Calculated properties

| Formula | Space group | Method | Remark | Result | experiment |
|---|---|---|---|---|---|
| AuI | P42/ncm | HSE | - | calculated least direct gap 2.61 eV | - |
| Ac2Ti2As2O3 | I4/mmm | PBEsol, at 300 K with vibrations | - | volume at 300 K with vibrations by PBEsol 18.28 Å³ per atom | - |
| K2CoPdF6 | I4/m | HSE | - | calculated least direct gap 3.10 eV; density 4.06 g/cm³ | - |
| Ag3Co(CN)6-II | - | GGA-PBEsol | - | magnetic moment 0.0 μB/atom | - |
| RbScO2 | R-3m | GGA-PBE | - | calculated band gap 3.3 eV | - |
| LuNiO3 | P21/c | HSE | - | volume 10 Å³/atom | volume = 10.31 Å³/atom (diffraction) |
| NaBH4 | Ama2 | r²SCAN | - | density 1.04 g/cm³; cohesive energy 3.13 eV/atom | NaBH4 (cubic, Fm-3m): density = 1.074 g/cm³ (293 K) |
| MnMoO4 | I41/a | r²SCAN+U+rVV10 | - | largest atomic moment 4.36 μB; magnetisation 0.00 T; lead of parallel spins over the best other order -3 meV per magnetic atom | - |
| Li4Mn2As3 | C222 | r²SCAN | - | formation energy -0.7 eV/atom | - |
| Sr2VMoO6 | P21/c | r²SCAN+U | - | formation energy -2.8 eV/atom | - |
| B4CN4 | Fmm2 | GGA-PBE | - | formation energy -1.0 eV/atom | - |
| Nd2O2S | P-3m1 | r²SCAN | 4f moments left out | magnetic moment 0.0 μB/atom | - |
| FrCuF3 | Pbcn | r²SCAN | the magnetic order is undecided | magnetic moment 0.2 μB/atom | - |
| Hf2O(PO4)2 | I4/m | r²SCAN | - | calculated least direct gap 5.85 eV | - |
| Na15U2P3 | R-3m | r²SCAN | the magnetic order is undecided | largest atomic moment 1.99 μB; magnetisation 0.07 T; size of the spin polarisation at Fermi level 32 %; lead of parallel spins over the best other order 0.0 meV per magnetic atom | - |
| ThCo | R-3m | r²SCAN | - | volume 23 Å³/atom | ThCo (Cmcm): volume = 21.16 Å³/atom (diffraction) |
| CsMgH3 | R-3m | r²SCAN | - | formation energy -0.3 eV/atom | - |
| LaZn5 | P6/mmm | GGA-PBE | - | volume 18 Å³/atom | volume = 18.36 Å³/atom (296 K, diffraction) |
| CsRbPa2Se6 | Fm-3m | r²SCANh | - | magnetic moment 0.0 μB/atom | - |
| YPt2Al | P63/mmc | r²SCAN | - | formation energy -1.3 eV/atom | - |
| Rb2NaRhF6 | Fm-3m | r²SCAN+rVV10 | - | density 4.60 g/cm³; energy above competing phases -70 meV/atom; cohesive energy 4.09 eV/atom | density = 4.42 g/cm³ (elpasolite, powder) |
| TiTeI | C2/m | HSE | - | volume 34 Å³/atom | - |
| Li3NbO4 | Imma | r²SCAN | - | volume 12 Å³/atom | Li3NbO4 (C2/m): volume = 9.48 Å³/atom (300 K, diffraction) |
| LuAg4 | I4/m | GGA-PBE | - | bulk modulus 87 GPa | - |